Calculated properties

| Crystal | Space group | Functional | Cell volume per atom [Å³/atom] | experiment |
|---|---|---|---|---|
| AlCuO4Sr2 | Fmm2 | r²SCAN+rVV10 | 14.8 | - |
| SiS2 | Pna21 | HSE06+D3 | 20.7 | SiS2 (I-42d): volume = 21.34 Å³/atom (diffraction) |
| Cs2Te2 | Pbam | r²SCAN+rVV10 | 43.8 | - |
| Ba3Cl2O4Te | Amm2 | DFT (r2SCAN) | 23.1 | - |
| O9PbW3 | P6/mmm | DFT (r2SCAN) | 13.9 | - |
| Gd3CHSe2 | P63/mmc | DFT (PBE) | 19.5 | - |
| PbS2O7 | C2/c | r²SCANh | 16.6 | - |
| antiperovskite NSbSr3 | - | DFT (r2SCAN) | 27.9 | - |
| BaCrSe3 | P21 | r²SCAN+rVV10 | 27.5 | - |
| Hg3Rb2Te4 | Ibam | DFT (PBE) | 39.2 | - |
| KLuF4 | Pmn21 | DFT (r2SCAN) | 13.8 | - |
| Ge6Mn6Zr | P6/mmm | DFT (r2SCAN) | 14.1 | volume = 14.27 Å³/atom (diffraction) |
| La2IrAu | Pmc21 | DFT (r2SCAN) | 26.0 | - |
| GeCl2 | Pnma | DFT (r2SCAN) | 27.1 | - |
| Y5RhSi3 | P63/mcm | DFT (r2SCAN) | 23.5 | - |
| Ba2GeSe4 | P21/m | DFT (r2SCAN) | 31.6 | volume = 30.72 Å³/atom (diffraction) |
| CoSiW | Cmcm | DFT (r2SCAN) | 12.0 | - |
| BeCa2CrN4 | I-4 | r²SCAN+rVV10 | 11.8 | - |
| AlCNSi | P3m1 | hybrid DFT (HSE06) | 10.6 | - |
| ZrCoZnAl4 | P4/mmm | DFT (r2SCAN) | 15.7 | - |
| Th3Bi4 | I-43d | r²SCAN+rVV10 | 31.7 | - |
| Mn4O5 | P21/m | DFT (r2SCAN) | 11.2 | - |
| CdCl2-type nickel chloride | - | r²SCAN+rVV10 | 19.6 | volume = 20.31 Å³/atom (diffraction) |
| Hf2LaO6Rb | Pmc21 | r²SCAN+rVV10 | 13.8 | - |